Simulation summary

When cesium silicofluoride (Fm-3m) (+1% strain applied along the [111] axis) is calculated with PBEsol (remark: without LO-TO splitting), the highest zone-center phonon frequency is 703 cm-1. In the lab, unstrained Cs2SiF6 (Fm-3m) shows a highest zone-centre phonon of 723 cm⁻¹ (powder, infrared absorption in Nujol mull).

When Zn5S2SeTe2 (I-4m2) is calculated with PBE (remark: doubtful), the hole mass (harmonic mean over directions) is 0.250 m_e.